## rock-salt LaTe
rSCAN results
DOS within ~0.4 eV of EF: 0.600 states/eV per atom

## Ni3Si [Pm-3m], -0.8% uniaxial strain along [110]
PET-OMat-S (machine-learned potential) results
average volume per atom: 10.7 Å³ per atom

## CaCN2 [R-3m]
DFT (PBEsol) results
remark: without LO-TO splitting
highest optical phonon frequency at Γ: 2085 cm-1
measured: highest zone-centre phonon = 2031 cm⁻¹ (powder, IR absorption)

## body-centered cubic Nb
DFT (PBEsol) results
a-axis length: 3.272 Å
crystallographic density Dx: 8.807 g/cm3
average nearest-neighbor distance ⟨dNN⟩: 2.834 Å
minimum first-shell coordination distance d_min of Nb: 2.834 Å
longest Nb bond length in the first coordination shell: 2.834 Å
measured: a = 3.3 Å (body-centred cubic, 300 K, X-ray diffraction), density = 8.578 g/cm³ (bcc (A2), 293 K)

## bcc V, biaxial ε∥ = -0.5%, (001) plane
DFT (PBEsol) results
average volume per atom: 12.9 Å³ per atom
measured: unstrained V (Im-3m): volume = 13.94 Å³/atom (diffraction)

## β′-CuZn, biaxial ε∥ = +2%, (111) plane
DFT (PBE) results
DOS within ~0.2 eV of EF: 0.247 states/eV per atom
⟨vF⟩: 12.93 10⁵ m/s

## zinc-blende ZnSe [F-43m], -0.75% biaxial strain in the (001) plane
HSE06@PBE results
calculated Eg^dir: 2.378 eV
measured: ZnSe (F-43m): band gap = 2.7 eV (p-type)

## ordered Cs₀.₇₅K₀.₂₅F [Pm3̄m]
WC results
remark: doubtful: it includes the strain energy of another functional's geometry
E_mix (ref. CsF and KF, both Fm3̄m): 30.98 meV/atom

## Ga2AlN3 [I-4m2]
DFT (PBE) results
electron band mass: 0.21 mₑ

## zinc-blende AlP [F-43m]
DFT (PBEsol) results
hole effective mass (harmonic mean over directions): 0.343 mₑ

## RhAl₃ intermetallic [Pm3̄m]
DFT (PBEsol) results
crystallographic density Dx: 5.377 g/cm3
average nearest-neighbor distance ⟨dNN⟩: 2.718 Å
a-axis length: 3.843 Å
average Rh-site bond length (12 nearest neighbors): 2.718 Å

## ordered CsI₀.₇₅Cl₀.₂₅ [Im3̄m]
DFT (PBEsol) results
Hill shear modulus: 8.26 GPa
polycrystalline Young's modulus (Hill): 20.59 GPa
highest phonon frequency at q = 0 for the cell used in the calculation: 78.26 cm-1
Poisson's ratio νH in the Hill approximation: 0.246
longitudinal wave velocity of the polycrystalline aggregate: 2.323 km s⁻¹
polycrystalline transverse sound velocity: 1.348 km s⁻¹

## CoPtCuAl₃ intermetallic [P4mm]
DFT (PBEsol) results
magnetic moment: 0.08 Bohr magnetons per atom

## sodium lithium fluoride (NaLi₂F₃) [Immm]
PET-MAD-S 1.6+D3(BJ) (machine-learned potential) results
Hill shear modulus: 41.41 GPa
polycrystalline Young's modulus (Hill): 102.9 GPa
highest phonon frequency at q = 0 for the cell used in the calculation: 444.1 cm-1
Poisson's ratio νH in the Hill approximation: 0.242
longitudinal wave velocity of the polycrystalline aggregate: 6.617 km s⁻¹
polycrystalline transverse sound velocity: 3.859 km s⁻¹

## ordered Si₀.₅Sn₀.₅ [P6̄m2], biaxial ε∥ = +1.5%, (0001) plane
MS2 results
average volume per atom: 27.6 Å³ per atom

## WC-type NbN, under uniaxial strain of -2% in the [112̄0] direction
CHGNet 0.3.0 (machine-learned potential) results
average volume per atom: 11.1 Å³ per atom
measured: unstrained NbN (P-6m2): volume = 10.44 Å³/atom (diffraction)

## Fe [Fm-3m]
EAM (force field) results
average volume per atom: 11.9 Å³ per atom
measured: Fe (Im-3m): volume = 11.77 Å³/atom (300 K, diffraction)

## zinc-blende GaP [F4̄3m], with the lattice vectors of AlP
DFT (PBE) results
electron band mass: 0.19 mₑ
measured: unstrained GaP (F-43m): electron mass = 0.35 m_e (298 K)

## CaCrO4 [I41/amd]
DFT (PBEsol) results
a-axis length: 7.226 Å
c: 6.222 Å
crystallographic density Dx: 3.191 g/cm3
average nearest-neighbor distance ⟨dNN⟩: 1.767 Å
measured: a = 7.26, c = 6.35 Å (H0_3 type), density = 3.12 g/cm³

## CuRh intermetallic [P3̄m1]
r2SCAN meta-GGA results
DOS within ~0.2 eV of EF: 1.069 states/eV per atom
⟨vF⟩: 3.471 10⁵ m/s
Drude plasma energy ħω_p averaged over directions: 6.393 eV
ħω_p,ab: 6.682 eV
Drude plasma frequency for light polarized along c: 5.773 eV
ρ0λ averaged over transport directions: 6.730 10⁻¹⁶ Ω m²

## calcite CaCO3 [R-3c], +1.5% uniaxial strain along [0001]
PET-OMAD-S (machine-learned potential) results
average volume per atom: 12.2 Å³ per atom
measured: unstrained CaCO3 (R-3c): volume = 12.25 Å³/atom (295 K, diffraction)

## HfNbCN [P3m1]
r2SCAN meta-GGA results
average volume per atom: 11.5 Å³ per atom

## rock-salt SrTe, +1.6% (001) biaxial strain, out-of-plane dimension fixed
WC results
hole effective mass (harmonic mean over directions): 0.336 mₑ
total energy per atom referenced to zero strain: 4.759 meV/atom
mean in-plane stress σ∥ (positive = tensile): 1.414 GPa

## titanium tantalum germanide (TiTaGe₂) [P4mm], with the lattice vectors of TiMoGe₂
DFT (PBEsol) results
average nearest-neighbor distance ⟨dNN⟩: 2.660 Å
average Ta-site bond length (10 nearest neighbors): 2.720 Å

## B2 IrAl [Pm3̄m]
r2SCAN meta-GGA results
Drude plasma energy ħω_p averaged over directions: 4.331 eV
ρ0λ averaged over transport directions: 24.37 10⁻¹⁶ Ω m²

## NaBi intermetallic [P4/mmm]
rev-vdW-DF2 results
average volume per atom: 29.3 Å³ per atom

## hexagonal VB₂
DFT (PBE) results
average volume per atom: 7.9 Å³ per atom
measured: volume = 7.82 Å³/atom (diffraction)

## ordered Mg₃Sb₀.₅As₁.₅ [Cm]
PET-OMAD-S (machine-learned potential) results
average volume per atom: 22.2 Å³ per atom

## TiSiC₂ [P3m1]
DFT (PBE) results
enthalpy of formation: -0.14 eV per atom

## Ni₂Ga₃ intermetallic [P3̄m1], biaxial ε∥ = +1%, (0001) plane
DFT (PBEsol) results
phonon-limited basal-plane resistivity at 300 K: 6.886 μΩ·cm
phonon-induced electrical resistivity in the c direction at 300 K: 9.932 μΩ·cm
e-ph coupling constant: 0.185
conduction-electron mean free path at 300 K: 18.31 nm

## antifluorite Rb₂S [Fm3̄m]
DFT (PBEsol) results
average volume per atom: 37.5 Å³ per atom
measured: volume = 37.31 Å³/atom (diffraction)

## GaBPSb [P3m1]
LAK results
enthalpy of formation: -0.11 eV per atom